* In2BaTe2Se2 (Pnma): r2SCAN+rVV10 mean atomic volume 29.9 Å^3/atom
* La3NTe (Cmcm): PBEsol E_f -1.20 eV atom⁻¹
* Sn2LiCs (P6_3/mmc): r2SCAN+rVV10 E_f -0.38 eV atom⁻¹
* MoCd8Hg3S12 (P1): r2SCAN+rVV10 magnetic moment per atom 0.00 Bohr magnetons per atom
* Bi2Ge2S5 (Pnma): r2SCAN magnetic moment per atom 0.00 Bohr magnetons per atom
* In2Tl2K2RbI7 (I4/mmm), V_I defect: the study of a defect (r2SCAN, against HSE06's band edges, with one trapped carrier's self-interaction removed) mid-gap defect formation energy in the most favourable chemical-potential limit 1.24 eV
* LaAlTeO6 (P-31c): HSE06 E_f -2.45 eV atom⁻¹
* NbTa15CuAg15O48 (P1): r2SCAN (remark: or more) lowest hole effective mass in any crystal direction 50.00 m_0, highest hole effective mass in any crystal direction 50 m_0
* TiNiRh2 (Cmcm): r2SCAN E_f -0.58 eV atom⁻¹
* Sm18Si4As17 (P-3m1): r2SCAN mean atomic volume 25.4 Å^3/atom
* Tl2SiO5 (C2/c), (10-1) surface plane: r2SCAN specific surface energy 0.68 J/m²
* RbSrGaP2O8 (C222): a learned potential, on slabs that it relaxed and DFT didn't mean surface energy γ of the equilibrium morphology (slabs relaxed by ML force field, not by DFT) 0.43 J/m², area fraction of the dominant facet family in the Wulff shape (MLIP-relaxed slabs, no DFT relaxation) 47 %, Wulff shape flatness (MLIP-relaxed slabs, no DFT relaxation) 1.07, Wulff shape elongation (MLIP-relaxed slabs, no DFT relaxation) 1.09, ECS sphericity from MLFF-relaxed slabs without DFT relaxation 0.89
* TaTiAgSrO6 (R3), (01-15) surface plane: r2SCAN specific surface energy 1.10 J/m²
* Dy2MgGeO6 (P21/c), (010) surface, against: GaAs: r2SCAN (remark: 4f levels left out) semi-local DFT ionization potential (IP) 7.08 eV, electron affinity E_ea calculated with a semilocal XC functional 1.37 eV
* Mg3TeSe2 (Cc): DD-r2SCANH with spin-orbit coupling excess of the smallest direct bandgap over the fundamental bandgap at the DD-r2SCANH level 0.00 eV
* Ca8Sb4H2IBr (I422), (101) surface plane: r2SCAN valence band maximum below the vacuum level 3.81 eV
* Ac3Te2Se2 (I2_13): r2SCAN+rVV10 E_f -2.06 eV atom⁻¹
* orthorhombic copper germanium selenide: r2SCAN bulk modulus B_0 68 GPa
* fergusonite lutetium orthoniobate, V_Nb× defect: r2SCAN total magnetic moment change ΔM upon vacancy formation 1 μB
* LaTe3 (Cmcm), (010) surface: r2SCAN+D4 vacuum work function 5.19 eV; vs measured: LaTe3 (Cmcm): work function = 4.7 eV (film, 20 nm, (010) face, Kelvin probe force microscopy immediately after exfoliation)
* MgAg2GeO4 (C2/m): QSGW with the vertex fundamental gap from vertex-corrected quasiparticle self-consistent GW 2.68 eV, vertex-corrected QSGW direct band gap 3.06 eV
* NbCsN2 (I-42d), V_N× defect: r2SCAN total magnetic moment change ΔM upon vacancy formation 0.92 μB
* MoCrO6 (P-1): r2SCAN+rVV10 magnetic moment per atom 0.00 Bohr magnetons per atom
* AlHg2Ir4Mg2 (I4/mmm), spin polarization neglected: r2SCAN E_f -0.24 eV atom⁻¹
* V2U2CuNaO12 (P2_1): r2SCANh magnetic moment per atom 0.00 Bohr magnetons per atom
* Al2Cd2LiNaF12 (I4_1/acd): r2SCAN+rVV10 shear modulus μ 30 GPa, Young's modulus 79 GPa
* NbCo6Te4 (P4/mmm): r2SCAN E_f 0.11 eV atom⁻¹
* Au2Mo3N2 (P-3m1): r2SCAN bulk modulus B_0 246 GPa
* TiW2C3 (P63/mmc): r2SCAN density 12.26 g/cm3, cohesive energy E_c 7.72 eV atom⁻¹, total density of states (TDOS) at E_F 0.127 per eV per atom
* NiCo3 (P6_3/mmc): r2SCAN magnetic moment per atom 1.51 Bohr magnetons per atom
* Zr15CrO7N17 (P1): r2SCAN shear modulus μ 96 GPa, Young's modulus 247 GPa
* Al6ZnAs4Se4 (I-4m2): r2SCAN+rVV10 E_f -0.76 eV atom⁻¹